Calculated properties

Pb3Zn2Te5 (space group R-3m)
functional: optPBE-vdW
calculated band-gap energy: 0.00 eV

half-Heusler NbIrGe
functional: DFT-LDA
calculated band-gap energy: 0.55 eV

aluminum titanate (space group Pnnm), on the lattice of Al2SiO5
functional: hybrid DFT (HSE06)
calculated band-gap energy: 5.80 eV

SrOsFeS6 (space group P-31m)
functional: DFT (PBEsol)
calculated band-gap energy: 0.00 eV

Ba2AlGaSn2H2 (space group P3m1)
functional: PBEsol+D3(BJ)
calculated band-gap energy: 0.44 eV

CaGe2 (space group P42/mnm)
functional: hybrid DFT (HSE06)
calculated band-gap energy: 0.00 eV

Hf3In2 (space group R-3m), at 2 GPa
functional: AM05
calculated band-gap energy: 0.00 eV

Hf3S4SeTe (space group P3m1)
functional: DFT-LDA
calculated band-gap energy: 0.00 eV

CuAl3 intermetallic (space group P63/mmc), on the lattice of RhAl3
functional: DFT (PBEsol)
calculated band-gap energy: 0.00 eV

lithium niobate (space group P4mm)
functional: hybrid DFT (HSE06)
calculated band-gap energy: 3.49 eV
observed: LiNbO3 (R3c): band gap 4.0 eV (approximate value)

C12H8AgN5O3 (space group C2)
functional: DD-r2SCANH
calculated band-gap energy: 5.23 eV

C5H3ClN2O2 (space group P1), at 2 GPa
functional: CAM-B3LYP
calculated band-gap energy: 6.42 eV

Ga3NAs2 (space group I-4m2), +0.8% biaxial strain in the (001) plane
functional: DFT (r2SCAN)
calculated band-gap energy: 0.00 eV

Ti2Fe2Ir2SnAl (space group P-4m2), -3% uniaxial strain along [110]
functional: HISS
calculated band-gap energy: 0.00 eV

thortveitite-type indium disilicate, +0.8% uniaxial strain along [001]
functional: hybrid DFT (HSE06)
calculated band-gap energy: 4.75 eV

MgCd4S4Te (space group R3m), -1.2% uniaxial strain along [0001]
functional: HISS
calculated band-gap energy: 1.28 eV

Y2CF2 (space group P-3m1)
functional: hybrid DFT (HSE06)
calculated band-gap energy: 1.95 eV

tantalum niobium tungsten selenide Ta2NbWSe8 (space group Pmm2), +4.5% biaxial strain in the (010) plane, other dimensions held
functional: DFT-LDA
calculated band-gap energy: 0.00 eV

strontium calcium hafnium oxide SrCaHf2O6 (space group P4/mmm)
functional: PBE0@PBE
calculated band-gap energy: 6.28 eV

lead magnesium sulfide Pb3Mg2S5 (space group C2/m), on the lattice of Pb3Cd2S5
functional: hybrid DFT (HSE06)
calculated band-gap energy: 1.75 eV

barium iridium oxide Ba2IrO4 (space group I4/mmm), +2% biaxial strain in the (001) plane, other dimensions held
functional: HISS+SOC
calculated band-gap energy: 0.00 eV
observed: Ba2IrO4 (I4/mmm): band gap 0.11 eV (film, 295 K, optical absorption edge)

lead magnesium selenide Pb2MgSe3 (space group Immm), +3% biaxial strain in the (001) plane
functional: hybrid DFT (HSE06)
calculated band-gap energy: 1.28 eV

W2SO5 (space group P4mm), +1.2% shear strain between [001] and [110]
functional: hybrid DFT (HSE06)
calculated band-gap energy: 1.65 eV

carbon diselenide (space group P42/mnm), at 3 GPa, started as P41212
functional: DFT (PBEsol)
calculated band-gap energy: 1.18 eV

CoCuAl2 (space group P4/mmm)
functional: optB86b-vdW+SOC
calculated band-gap energy: 0.00 eV

C10H8Cl2F2N2Pt (space group P-1), at 1.5 GPa
functional: DFT-LDA
calculated band-gap energy: 2.14 eV

MgPbSnTe3 (space group P3m1), +1.5% uniaxial strain along [0001]
functional: hybrid DFT (HSE06)
calculated band-gap energy: 0.31 eV

lead tin cadmium selenide PbSnCdSe3 (space group I4mm), on the lattice of PbSnZnSe3
functional: hybrid DFT (HSE06)
calculated band-gap energy: 0.00 eV

Ge3Bi2Se3Te3 (space group R3m)
functional: vdW-DF-C09
calculated band-gap energy: 0.00 eV

Mn2Fe2PtNi3 intermetallic (space group I4mm)
functional: DFT-LDA
calculated band-gap energy: 0.00 eV

Pb3Si3C8 (space group R3m)
functional: hybrid DFT (HSE06)
calculated band-gap energy: 0.00 eV

MgAu2Ga intermetallic (space group Fm-3m), +2.4% biaxial strain in the (001) plane, other dimensions held
functional: DFT (PBEsol)
calculated band-gap energy: 0.00 eV